Simulation summary

* trigonal V2OF2 (P-3m1, no. 164): HSE calculated direct band gap 4.13 eV
* monoclinic Mo3O8 (P21/c, no. 14): r2SCAN+U calculated direct band gap 1.22 eV
* rhombohedral Y4Co3TiO14 (R-3m, no. 166): r2SCAN+U calculated direct band gap 1.13 eV
* orthorhombic Al2SiO5 (Cmcm, no. 63): HSE calculated direct band gap 7.71 eV, crystallographic density D_x 3.67 g/cm3, ΔE vs. competing phases 110 meV atom⁻¹ [experiment: Al2SiO5 (γ): density 3.18 g/cm³; Al2SiO5 (Pnma): band gap 9.1 eV (single crystal, XPS valence edge plus core-level electron energy loss onset)]
* monoclinic AuSiNS (P21, no. 4): r2SCAN+rVV10 calculated direct band gap 1.76 eV
* tetragonal NiSb2O6 (P42/mnm, no. 136): r2SCAN+U calculated direct band gap 1.97 eV [experiment: NiSb2O6 (tetragonal trirutile, P42/mnm): band gap 3.2 eV (powder, nanostructure, UV-vis absorption)]
* rhombohedral Be9Al2SiC7 (R3m, no. 160): HSE calculated direct band gap 2.84 eV
* Ba2Sr3(BO3)3Cl (C2221): r²SCAN calculated direct band gap 4.61 eV
* hexagonal In2GaVO6 (P-6m2, no. 187): HSE calculated direct band gap 0.85 eV
* triclinic V5Tc5O24 (P1, no. 1): HSE calculated direct band gap 1.17 eV, crystallographic density D_x 3.38 g/cm3, ΔE vs. competing phases 89 meV atom⁻¹
* monoclinic Ba5SrAuScHf2Ti2O18 (Cm, no. 8): HSE calculated direct band gap 3.33 eV
* Sr2TiSiO6 (P21/m), no spin: r²SCAN calculated direct band gap 2.79 eV
* trigonal Bi2PtO6 (P321, no. 150): r2SCAN+rVV10 calculated direct band gap 0.52 eV
* Li3AlF6 (C2/m): HSE calculated direct band gap 10.63 eV
* tetragonal HgCdGeSiP4 (I-4, no. 82): HSE calculated direct band gap 1.78 eV
* BaFeO2 (P3121): r2SCAN+U calculated direct band gap 1.49 eV
* triclinic La2CrO6 (P-1, no. 2): r²SCAN calculated direct band gap 2.22 eV [experiment: La2CrO6 (C2/c): band gap 2.39 eV (powder, diffuse reflectance absorption edge)]
* β-TeO2: HSE calculated direct band gap 3.29 eV [experiment: optical gap 3.7 eV (optical absorption)]
* Hf2TeO6 (P21/c): r2SCAN+rVV10 calculated direct band gap 2.54 eV
* triclinic NiTiGeO5 (P-1, no. 2): r2SCAN+U calculated direct band gap 2.44 eV
* monoclinic Rb3MgInSn3 (P21/m, no. 11), no spin: r²SCAN calculated direct band gap 1.13 eV
* orthorhombic Sr2LaCoO5 (Pna21, no. 33): HSE calculated direct band gap 3.14 eV, crystallographic density D_x 5.54 g/cm3
* tetragonal Ra2BaIrO6 (I4/m, no. 87): HSE calculated direct band gap 1.93 eV
* cubic Ba2AgSb (Fm-3m, no. 225): HSE calculated direct band gap 0.90 eV
* CaAuSF (Cmme): HSE calculated direct band gap 1.49 eV
* orthorhombic Sr2CrRuO6 (Cmc21, no. 36): r²SCAN calculated direct band gap 0.82 eV
* tetragonal Cd3MnFe4Ga4S16 (P-42m, no. 111): HSE calculated direct band gap 2.13 eV, crystallographic density D_x 3.69 g/cm3, ΔE vs. competing phases 47 meV atom⁻¹
* monoclinic LaO2 (C2/m, no. 12): HSE calculated direct band gap 1.05 eV
* tetragonal CsNiO2 (P41212, no. 92): HSE calculated direct band gap 3.13 eV, crystallographic density D_x 5.20 g/cm3
* triclinic YScB2O6 (P-1, no. 2): HSE calculated direct band gap 6.55 eV
* monoclinic YNiCoO4 (P21/m, no. 11): r2SCAN+U calculated direct band gap 1.81 eV
* tetragonal Mg5VO6 (P4/mmm, no. 123): HSE calculated direct band gap 3.83 eV